Simulation summary

Measurements on LiNbO3 (R-3) find a volume of 11.26 Å³/atom (diffraction). At the PET-OMat-S (machine-learned potential) level, ilmenite lithium niobate shows an atomic volume of 11.6 Å³/atom. According to r²SCAN, monoclinic In₈AlGaAs₁₀ (indium aluminum gallium arsenide) (space group Cm) (+1% uniaxial strain along [010]) has an atomic volume of 27.4 Å³/atom. At the PBEsol level, triclinic CdCu₂S₃SeTi (space group P1) shows an atomic volume of 20.3 Å³/atom. At the PBEsol level, tetragonal ReRh₅Ni₂ intermetallic (space group I4/mmm) (at 16 GPa) shows an atomic volume of 12.3 Å³/atom. According to r²SCAN+D3(BJ), orthorhombic ZrPdSi (zirconium palladium silicide) (space group Pnma) (+4.5% biaxial strain in the (001) plane) has an atomic volume of 17.1 Å³/atom. According to HSE06, monoclinic ordered AlSb₀.₆As₀.₄ (space group C2) has an atomic volume of 26.6 Å³/atom. According to rSCAN, Ti2ZnGa (space group P4/mmm) (+2.4% biaxial strain in the (001) plane) has an atomic volume of 15.5 Å³/atom. According to PBEsol, monoclinic Y₂Cr₂Si₃ (yttrium chromium silicide) (space group C2/m) has an atomic volume of 18.5 Å³/atom. In the lab, UNI (P4/nmm) shows a volume of 24.43 Å³/atom (diffraction). According to HSE06+D3(BJ), UNI (space group P4/nmm) has an atomic volume of 22.8 Å³/atom. At the rev-vdW-DF2 level, monoclinic Cl₆Ge₂Pb (space group C2/m) (-2% uniaxial strain along [100]) shows an atomic volume of 32.1 Å³/atom. At the SevenNet-0 (machine-learned potential) level, Sr2Cu3O5 (space group Cmmm) (-0.8% uniaxial strain along [100]) shows an atomic volume of 13.5 Å³/atom. According to LDA, CaSe2 (space group C2/c) has an atomic volume of 24.1 Å³/atom. According to r²SCAN, Co3CuNi4 (space group Cm) (+3% biaxial strain in the (001) plane) has an atomic volume of 11.2 Å³/atom. At the GFN1-xTB (tight binding) level, trigonal CGe₃Sn₈ (space group P3m1) (+3% biaxial strain in the (0001) plane) (remark: doubtful: it relaxed to a cell whose proportions differ from the given one's by over 8%) shows an atomic volume of 27.8 Å³/atom. In the lab, C16H11BrO (P21/c) at ambient pressure shows a volume of 10.64 Å³/atom (153 K, diffraction). At the r²SCAN+rVV10 level, monoclinic C₁₆H₁₁BrO (space group P2₁/c) (at 0.5 GPa) shows an atomic volume of 9.8 Å³/atom. At the PBEsol level, Pd7Al (space group I4/mmm) (+1.6% biaxial strain in the (001) plane) shows an atomic volume of 14.5 Å³/atom.